Computed values

PBEsol run on HgCdC4N4S4 (I-4, tetragonal), +3% axial strain in the [100] direction (remark: without LO-TO splitting) finished: highest phonon wavenumber at q = 0 (without LO–TO splitting) = 2160 cm^-1 [expt.: unstrained HgCdC4N4S4 (I-4): highest zone-centre phonon 2120 cm⁻¹ (FTIR absorption)]
r2SCAN run on LiGe2H3O5 (P1, triclinic) (remark: without LO-TO splitting) finished: highest phonon wavenumber at q = 0 (without LO–TO splitting) = 3691 cm^-1
MACE-MPA-0 (machine-learned potential) run on Y2AgAuTe (P-6m2, hexagonal) (remark: without LO-TO splitting) finished: highest phonon wavenumber at q = 0 (without LO–TO splitting) = 182 cm^-1
SG4 run on Sc3Ru2Tl (P4/mmm, tetragonal) (remark: without LO-TO splitting) finished: highest phonon wavenumber at q = 0 (without LO–TO splitting) = 311 cm^-1
r2SCAN run on Ca3AlO (Pm-3m, cubic) (remark: without LO-TO splitting) finished: highest phonon wavenumber at q = 0 (without LO–TO splitting) = 288 cm^-1
r2SCAN run on TaNb4Mo (Cmmm, orthorhombic), -1% axial strain in the [100] direction (remark: without LO-TO splitting) finished: highest phonon wavenumber at q = 0 (without LO–TO splitting) = 235 cm^-1
HSE06 run on Zr4RhCu (Cmmm) (remark: without LO-TO splitting) finished: highest phonon wavenumber at q = 0 (without LO–TO splitting) = 232 cm^-1
r2SCAN run on NbRu2Cu (P4/mmm) (remark: without LO-TO splitting) finished: highest phonon wavenumber at q = 0 (without LO–TO splitting) = 236 cm^-1
PBEsol run on 1T-platinum ditelluride, +1% axial strain in the [11-20] direction (remark: without LO-TO splitting) finished: highest phonon wavenumber at q = 0 (without LO–TO splitting) = 170 cm^-1
MACE-MPA-0 (machine-learned potential) run on TiIr (Cmmm, orthorhombic), +1.5% equibiaxial strain in (001), other strain components zero (remark: without LO-TO splitting) finished: highest phonon wavenumber at q = 0 (without LO–TO splitting) = 260 cm^-1
HSE12s run on Pb3In2O5Se (P4/mmm, tetragonal) (remark: without LO-TO splitting) finished: highest phonon wavenumber at q = 0 (without LO–TO splitting) = 699 cm^-1
PBEsol run on W2RhC (P63/mmc) (remark: without LO-TO splitting) finished: highest phonon wavenumber at q = 0 (without LO–TO splitting) = 709 cm^-1